MoRuSi (F-43m) was studied in r²SCAN, where its volume equals 16.1 Å³ per atom.

NbSiC2 (P3m1) was studied in PET-MAD-S 1.6 (machine-learned potential), where its volume equals 12.4 Å³ per atom.

weberite-type Y3TaO7 (C222_1) (biaxial ε_∥ = -3%, (001) plane) was studied in GGA-PBEsol, where its volume equals 12.6 Å³ per atom. Experimentally, unstrained Y3TaO7 (C2221) has a volume of 13.17 Å³/atom (diffraction).

Within GGA-PBEsol, Pb3Sn2ZnS6 (P4mm) (at 1.5 GPa) is found to have a volume of 23.2 Å³ per atom.

NiAs-type molybdenum mononitride (P6_3/mmc) (biaxial ε_∥ = +1.5%, (11-20) plane) was studied in WC, where its volume equals 10.1 Å³ per atom. When unstrained MoN (P63mc) is measured, the volume is 10.01 Å³/atom (diffraction).

Ta5NbN6 (Imm2) (biaxial ε_∥ = +1.6%, (001) plane) was studied in PET-OMat-S (machine-learned potential), where its volume equals 11.8 Å³ per atom.

Within GGA-PBEsol, Al2PBi (P3m1) is found to have a volume of 25.7 Å³ per atom.

NbWO5 (I4mm) was studied in vdW-DF-cx, where its volume equals 18.3 Å³ per atom.

Within MACE-MPA-0 (machine-learned potential), PbTaO3 (Pm-3m) is found to have a volume of 13.7 Å³ per atom.

cesium manganese chloride (R-3m) (under uniaxial strain of +1.5% in the [1-100] direction) was studied in GGA-PBEsol (remark: not the ground state), where its volume equals 27.1 Å³ per atom. Experiment gives unstrained CsMnCl3 (R-3m) a volume of 27.94 Å³/atom (diffraction).

GeSi2N4 (P21/m) (+2% uniaxial strain along [010]) was studied in PET-OMat-S (machine-learned potential), where its volume equals 11.4 Å³ per atom.

Pt3Cd3Zn2 (Pmm2) was studied in PET-OMAD-S (machine-learned potential), where its volume equals 16.1 Å³ per atom.

Within r²SCAN+rVV10, PbSiN2 (P3m1) is found to have a volume of 15.2 Å³ per atom.

Within GGA-PBE, Zr6Ni16Ge7 (Fm-3m) is found to have a volume of 13.6 Å³ per atom.

AlB3N4 (Pmm2) was studied in PET-OMAD-S+D3(BJ) (machine-learned potential), where its volume equals 9.6 Å³ per atom.

Rb2TaNbO6 (Fm-3m) was studied in MACE-MPA-0 (machine-learned potential), where its volume equals 13.7 Å³ per atom.

yttrium niobate (P2/c) (biaxial ε_∥ = +1%, (010) plane) was studied in SevenNet-l3i5 (machine-learned potential), where its volume equals 12.8 Å³ per atom. Experiment gives unstrained YNbO4 (C2/c) a volume of 12.22 Å³/atom (diffraction).

Within PET-OMat-S (machine-learned potential), Sn3SSe2 (Immm) is found to have a volume of 26.8 Å³ per atom.

Within MACE-MPA-0 (machine-learned potential), HfTi2SiO8 (C2/m) (+2% biaxial strain in the (001) plane) is found to have a volume of 10.6 Å³ per atom.

3C-gallium phosphide was studied in GGA-PBE, where its volume equals 20.9 Å³ per atom. Experiment gives it a volume of 20.24 Å³/atom (diffraction).

Within PET-OMat-S (machine-learned potential), AgCuIn2Se4 (C2) is found to have a volume of 27.1 Å³ per atom.

Within GGA-PBE, AuLi5Cl6 (R3) (under uniaxial strain of +2.4% in the [0001] direction) is found to have a volume of 22.0 Å³ per atom.

Within GGA-PBEsol, ZnGe2O5 (P-1) is found to have a volume of 10.5 Å³ per atom.

Within GGA-PBE, Sr2SnTiO6 (Pmm2) is found to have a volume of 13.2 Å³ per atom.